Simulation summary

crystal & symmetry & system & theory & remark & result & experiment \\
\hline
Ga$_3$Ra$_2$BaSi$_3$H$_3$ & R3, rhombohedral & lattice parameters set to BaRa$_2$Al$_3$Si$_3$H$_3$ values & HSE06 hybrid DFT & - & calculated minimum direct energy gap 1.415 eV & - \\
GaAlLi$_2$Se$_4$ & I-4, tetragonal & - & HSE06 hybrid DFT & - & calculated minimum direct energy gap 3.625 eV; median of the optical transition energies 7.063 eV & - \\
HfCs$_2$O$_3$ & Cmce, orthorhombic & - & r2SCAN meta-GGA & - & calculated minimum direct energy gap 4.042 eV & - \\
PF3 & P63 & at 1 GPa & rev-vdW-DF2 & - & calculated minimum direct energy gap 5.835 eV & - \\
Mg$_2$Cd$_4$SeTe$_5$ & Cm, monoclinic & - & HSE06 hybrid DFT & - & calculated minimum direct energy gap 1.912 eV & - \\
MoMg$_3$N$_4$ & Pmn2$_1$, orthorhombic & - & DSH & - & calculated minimum direct energy gap 5.158 eV & - \\
CS$_2$ & Pa-3, cubic & - & DFT-LDA & - & calculated minimum direct energy gap 2.787 eV & - \\
PtHf$_2$Se$_3$Te$_3$ & Cm, monoclinic & - & BEEF-vdW & - & calculated minimum direct energy gap 0.423 eV & - \\
MoAl$_6$O$_{12}$ & R-3, rhombohedral & - & MS1 & - & calculated minimum direct energy gap 2.760 eV & - \\
Rb4Te3Se & Pm & on the lattice of Cs4Te3Se & DFT-LDA & - & calculated minimum direct energy gap 0.726 eV & - \\
CaGe2O5 & P-1 & -1.5% biaxial strain in the (001) plane & HSE06 hybrid DFT & - & calculated minimum direct energy gap 4.836 eV; strain energy E$_s$ 4.804 meV atom⁻¹; mean in-plane stress σ$_∥$ (positive = tensile) -4.244 GPa & - \\
HgRb$_4$P$_2$ & R-3m, rhombohedral & lattice parameters set to K$_4$HgP$_2$ values & MS2 & - & calculated minimum direct energy gap 1.553 eV & - \\
CdKRbO$_2$ & I4mm, tetragonal & biaxial ε$_∥$ = +1.5%, (001) plane & HSE06 hybrid DFT & - & calculated minimum direct energy gap 2.992 eV; median of the optical transition energies 7.857 eV; strain energy E$_s$ 0.814 meV atom⁻¹; mean in-plane stress σ$_∥$ (positive = tensile) 0.552 GPa & - \\
GaAs5Se6Te3 & P3m1 & +3% biaxial strain in the (0001) plane & evGW0@r2SCAN & - & calculated minimum direct energy gap 0.564 eV & - \\
Na$_4$ZnMgSi$_2$Se$_8$ & Amm2, orthorhombic & under 3 GPa pressure & HSE06 hybrid DFT & - & calculated minimum direct energy gap 2.387 eV & - \\
Zr$_2$PtS$_3$Se$_3$ & R3, rhombohedral & - & HSE06+D3(BJ) & - & calculated minimum direct energy gap 1.913 eV; median of the optical transition energies 3.873 eV & - \\
Pb$_4$AtI$_7$ & Cm, monoclinic & - & r2SCAN+rVV10 & - & calculated minimum direct energy gap 2.485 eV & - \\
In$_2$CN$_2$O$_2$ & P-3m1, trigonal & - & HSE06 hybrid DFT & - & calculated minimum direct energy gap 3.523 eV & - \\
C4H16Cl6N2Pt & Immm & at 8 GPa & optB88-vdW & - & calculated minimum direct energy gap 1.894 eV & - \\
Cr$_2$S$_3$ & R-3c, rhombohedral & - & HSE06 hybrid DFT & - & calculated minimum direct energy gap 1.106 eV; maximum atom-resolved spin moment 2.835 μB & Cr2S3 (R-3): band gap 0.98 eV (powder, UV-Vis absorption); Cr2S3 (hexagonal): ordered moment 2.1 μB (for Cr, neutron diffraction) \\
InNa$_2$H$_5$ & P4/mmm, tetragonal & - & N12 & - & calculated minimum direct energy gap 0.917 eV & - \\
SnCa$_2$O$_4$ & Pbam, orthorhombic & - & MS-B86bl & - & calculated minimum direct energy gap 3.134 eV & band gap 5.05 eV \\
Ta$_3$SBr$_7$ & Cm, monoclinic & - & r2SCAN+D3(BJ) & - & calculated minimum direct energy gap 1.012 eV & - \\
Al$_4$Ga$_2$AsSb$_5$ & P3m1, trigonal & - & HSE06 hybrid DFT & - & calculated minimum direct energy gap 0.904 eV; harmonic average of the effective mass of holes over crystal directions 0.167 m_0 & - \\
B3AlP4 & Amm2 & - & B3LYP & - & calculated minimum direct energy gap 2.178 eV & - \\
barium nickelate & P6_3mc & +2% equibiaxial strain in (10-10), other strain components zero & HSE06 hybrid DFT & - & calculated minimum direct energy gap 3.179 eV & - \\
BeNaAs & P6$_3$/mmc, hexagonal & biaxial ε$_∥$ = -1%, (10-10) plane & MVS & - & calculated minimum direct energy gap 2.569 eV & - \\
Al$_7$P$_6$Sb & Cm, monoclinic & ε = +1.5% along [010], all other strain components zero & DSH & - & calculated minimum direct energy gap 1.485 eV & - \\
C$_2$H$_6$N$_{10}$S$_2$ & P-1, triclinic & under 6 GPa pressure & DD-PBE0 & - & calculated minimum direct energy gap 3.495 eV & - \\
Ge$_2$Sb$_4$SeTe$_7$ & Pm, monoclinic & shear strain of +1.12% between the [010] and [001] directions & GW (G0W0@HSE06) & doubtful & calculated minimum direct energy gap 0.487 eV & - \\
karrooite (Ti$_2$MgO$_5$) & - & biaxial ε$_∥$ = -0.8%, (010) plane & HSE06 hybrid DFT & - & calculated minimum direct energy gap 4.481 eV & unstrained Ti2MgO5 (pseudobrookite, Cmcm): band gap 3.4 eV \\
CuInTe2 & I-42d & - & HSE06 hybrid DFT & - & calculated minimum direct energy gap 0.974 eV & band gap 0.95 eV (chalcopyrite, 298 K) \\